First-principles data

At the MACE-MPA-0 (a learned potential that was trained on PBE), at its own relaxed structure and not DFT's level, orthorhombic BaBr2 (space group Pnma) shows a cell volume per atom of 35.6 Å3/atom. Experiment gives it a volume of 33.90 Å³/atom (diffraction).